| crystal | symmetry | system | measured | functional | remark | result |
|---|---|---|---|---|---|---|
| Pt2Si3 | P6_3/mmc, no. 194 | tungsten atom occupying a silicon lattice site (4-fold site), on 1 of 18 sublattice sites | - | r²SCAN | - | lattice parameter a 3.936 Å; cell length c 12.01 Å; average distance from the dopant site to its 4 nearest neighbors 2.510 Å; volumetric strain based on volume per atom 1.326 % |
| Cu6Ag4ZnCd | Amm2, no. 38 | - | - | PBEsol | - | calculated energy gap 0.00 eV |
| Nb4C2SiGe | P-6m2, no. 187 | - | - | OFR2 | - | density of states N(E) averaged over approximately EF ± 0.4 eV 0.390 states/eV per atom |
| CuVO3 | Cm | (010) surface, 9.4 Å film | - | PBEsol | - | CBM depth below vacuum 4.68 eV |
| PtPdNi2Ge4 | Pm, no. 6 | - | - | HSE06 | - | density of states N(E) averaged over approximately EF ± 0.4 eV 0.223 states/eV per atom |
| NbW2MoS8 | Pm, no. 6 | free-standing 2D crystal, 2L | - | LDA | - | vacuum work function 5.93 eV |
| Ge7S2Te5 | Cm, no. 8 | - | - | DD-RSH-CAM+SOC | - | calculated widest gap in the density of states around EF 0.598 eV; calculated gap between the highest occupied and lowest unoccupied levels 0.598 eV |
| La3Pt4ZnCd3 | Cm, no. 8 | - | - | GAM | doubtful: it includes the strain energy of another functional's geometry | ΔEf -0.52 eV/atom |
| Sr2Ag2ZrSe3S2 | C2/m, no. 12 | - | - | HSE06 | - | ρ 5.329 g/cm3; ⟨dNN⟩ 2.722 Å; lattice parameter a 13.34 Å; b-axis length 3.956 Å; cell length c 10.63 Å; β (conventional cell) 119.5 degrees |
| NiBF5 | C2/c, no. 15 | - | - | r²SCAN | - | net μ_spin per cell 8 μB; highest spin moment of any atom 1.767 μB |
| Ge4Si5C3 | P3m1 | Bi substituting for Ge (site 1 of 4), 1 in 12 | - | OFR2 | doubtful: it includes the strain energy of another functional's geometry | ΔE_sub 0.82 eV |
| Zn3HgGe2Te8 | C2, no. 5 | - | - | MS0 | doubtful: it includes the strain energy of another functional's geometry | mixing energy relative to Hg2GeTe4 and Zn2GeTe4 in the I-4 structure -1.448 meV per atom |
| Pu2O2S (10-11) | P-3m1, no. 164 | slab thickness = 8.8 Å | - | r²SCAN | doubtful: the cell isn't fully relaxed | surface energy γ 1.22 J/m² |
| Ba3MgFe2O9 | P-3m1, no. 164 | neutral vacant oxygen site (next to 2 Fe), 30-atom supercell | - | PBEsol | - | net μ_spin per cell 0.001 μB; highest spin moment of any atom 2.660 μB |
| ordered Cd0.4Zn0.6Se (1 0 0) | I-4m2, no. 119 | slab thickness = 4.1 Å | - | r²SCAN | - | IP 5.83 eV |
| rhombohedral Sb | R-3m | Ti substituting for Sb, 1 in 32 | - | PET-OMat-S (machine-learned potential) | - | ΔE_sub 0.76 eV |
| SrGeF6 | R-3m, no. 166 | - | - | PBEsol | - | direction-averaged hole mass mh (harmonic mean) 2.802 mₑ; GH 22.22 GPa; Young's modulus (Voigt–Reuss–Hill average) 59.64 GPa; C11 82.34 GPa; C12 55.84 GPa |
| geikielite (MgTiO3) | - | cadmium atom occupying a titanium lattice site, doped with 12.5% cadmium | undoped MgTiO3 (geikielite, R-3): band gap = 3.7 eV | PBEsol0 | - | calculated widest gap in the density of states around EF 3.431 eV; calculated gap between the highest occupied and lowest unoccupied levels 2.463 eV; net μ_spin per cell 2 μB; highest spin moment of any atom 0.432 μB |
| palmierite-type Sr3V2O8 | - | bromine atom occupying an oxygen lattice site (2-fold site), on 1 of 16 sublattice sites | undoped Sr3V2O8 (R-3m): band gap = 3.75 eV (powder, UV-vis diffuse reflectance) | HSE06 | doubtful: the cell's symmetry or starting geometry may have kept it from a lower structure | calculated widest gap in the density of states around EF 2.958 eV; calculated gap between the highest occupied and lowest unoccupied levels 1.071 eV |
| cubic Cu3N | - | molybdenum atom occupying a copper lattice site, on 1 of 24 sublattice sites | - | r²SCAN+rVV10 | doubtful: the moment doesn't fit the electron count, so bands are partly filled on this k-mesh | net μ_spin per cell 1.148 μB; highest spin moment of any atom 0.570 μB |
| InAl2GaAs2P2 | Pmm2 | - | - | OFR2 | - | calculated energy gap 1.25 eV |
| PtPd3 (11-20) | P-6m2, no. 187 | slab thickness = 5.5 Å | - | r²SCAN | - | density of states N(E) averaged over approximately EF ± 0.2 eV 1.744 states/eV per atom |
| In2Ga3AlSb6 | Pm | - | - | r²SCAN | - | calculated gap between the highest occupied and lowest unoccupied levels 0.179 eV |
| MgRu2Al3 | - | (110) film, about 9 Å thick (on the ordered crystal's own axes) | - | PBEsol | - | vacuum work function 4.46 eV |